Task: estimate the MACE-MPA-0 (machine-learned potential) result for TaN (P63/mmc).
Answer: energy per atom referenced to the P-62m structure 33.38 meV/atom

In the lab, GaN (P63mc) shows a C33 of 398 GPa (wurtzite), a C44 of 105 GPa (298 K), a Poisson's ratio of 0.23 (biaxial strain, survey of literature data, x-ray lattice strain), a microindentation hardness of 12 GPa (300 K), a longitudinal speed of sound of 8 km/s (wurtzite) and a transverse speed of sound of 4.444 km/s (single crystal, average of measured single-crystal elastic constants).
Q: What does r²SCAN+D3(BJ) give for GaN?
A: The elastic tensor component C33 is 382.5 GPa, the elastic tensor component C44 is 100.5 GPa, the Poisson's ratio (Voigt–Reuss–Hill average) is 0.260, the Vickers hardness HV from an empirical formula is 17.40 GPa, the longitudinal sound velocity vl (polycrystalline) is 7.611 km/s and the transverse sound velocity vt of the polycrystalline aggregate is 4.337 km/s.

Task: estimate the LDA result for Mg2VO4 (Fd-3m) (+3.6% shear strain between [001] and [110]).
Answer: average nearest-neighbor distance ⟨dNN⟩ 1.870 angstrom, shortest V–neighbor distance in the first coordination shell 1.794 angstrom and longest V–X distance (X = first-shell neighbor) 1.806 angstrom

As measured, WMoS2Se2 (alloy, P63/mmc) has an optical gap of 1.74 eV (nanostructure, UV-Vis absorbance).
Task: estimate the rev-vdW-DF2 result for WMoS2Se2 (P-6m2) (+1.5% biaxial strain in the (0001) plane).
Answer: calculated band gap Eg 0.27 eV

Task: estimate the PBE+D3 result for Ba2CaAs2 (Cmc21) (+2.4% biaxial strain in the (001) plane).
Answer: electron band mass 0.36 m_0

Q: What does PBEsol give for Ba3LaTaAl3O12 (Amm2)?
A: The density of states N(E) averaged over approximately EF ± 0.4 eV is 0.273 states/eV per atom.

Q: What does LDA give for NaLiNbSe2 (P3m1) (remark: doubtful: it includes the strain energy of another functional's geometry)?
A: The formation energy from the elements is -0.72 eV atom⁻¹.

Q: What does PBEsol give for InGaO3 (R3c) (+2% biaxial strain in the (10-10) plane)?
A: The electron band mass is 0.17 m_0.

Experimentally, ScBiO3 (C2) has a volume of 13.73 Å³/atom (diffraction).
Task: estimate the MACE-MPA-0+D3(BJ) (machine-learned potential) result for ScBiO3 (R3c).
Answer: volume per atom 13.8 Å³ per atom

Q: What does r2SCAN give for Ga6AlP2As5 (R3m) (+1% uniaxial strain along [0001])?
A: The electron band mass is 0.09 m_0.

Q: What does PBEsol give for Ga4PAs2Sb (R3m)?
A: The ρ_calc is 5.151 g cm⁻³, the average nearest-neighbor distance ⟨dNN⟩ is 2.437 angstrom, the a-axis length is 4.044 angstrom, the c is 39.71 angstrom and the average distance from the Ga site to its 4 nearest neighbors is 2.480 angstrom.

Task: estimate the GFN1-xTB (tight binding) result for TiSi3C4 (P3m1).
Answer: minimum optical phonon frequency ω_min at the Γ point (imaginary modes negative) 107.9 cm^-1

Q: What does PET-OMAD-S (machine-learned potential) give for Na3LiI4 (P-43m)?
A: The volume per atom is 40.6 Å³ per atom.

In experiments on ScN (Fm-3m), the highest zone-centre phonon is 340.7 cm⁻¹ (film, spectroscopic ellipsometry).
Task: estimate the PBE result for zinc-blende ScN (F-43m) (remark: without LO-TO splitting).
Answer: ω_max(Γ) 484 cm^-1

Task: estimate the LDA result for HgPNI2 (Amm2) (at 3 GPa).
Answer: calculated direct gap Eg,dir 0.770 eV

Q: What does SevenNet-0 (machine-learned potential) give for ScInSi2O7 (C2) (+1.5% shear strain between [010] and [001])?
A: The strain-induced change in total energy is 0.681 meV/atom and the shear stress τ is 1.196 GPa.

Q: What does PBE give for ZnLa2P2Te (P-6m2) (+0.75% biaxial strain in the (0001) plane)?
A: The volume per atom is 33.9 Å³ per atom.

Q: What does HSE06@PBE give for NaLi7O4 (P-43m)?
A: The calculated direct gap Eg,dir is 6.051 eV.

Q: What does AM05 give for SrHF (F-43m) (+0.75% biaxial strain in the (001) plane)?
A: The volume per atom is 16.4 Å³ per atom.

When MoSSe (P3m1) is measured, the highest zone-centre phonon is 442 cm⁻¹ (film, 1 layer, 10 K, Raman).
Q: What does MACE-MPA-0+D3(BJ) (machine-learned potential) give for MoSSe (P-6m2) (+2% biaxial strain in the (0001) plane, other dimensions held) (remark: without LO-TO splitting)?
A: The ω_max(Γ) is 448 cm^-1.

Task: estimate the MACE-MPA-0+D3(BJ) (machine-learned potential) result for AgCu3O2 (R-3m).
Answer: volume per atom 13.9 Å³ per atom

Q: What does optB88-vdW give for InGaAsSb (Ima2) (remark: doubtful: it includes the strain energy of another functional's geometry)?
A: The formation energy from the elements is -0.14 eV atom⁻¹.

Q: What does PET-MAD-S 1.6 (machine-learned potential) give for Ta3Ti2V2C7 (R-3m) (+1.5% biaxial strain in the (11-20) plane)?
A: The strain-induced change in total energy is 6.681 meV/atom and the average in-plane stress (σxx + σyy)/2 (tensile > 0) is 6.842 GPa.

Q: What does PET-MAD-S 1.6 (machine-learned potential) give for NbTaO4 (Pmn21)?
A: The volume per atom is 11.8 Å³ per atom.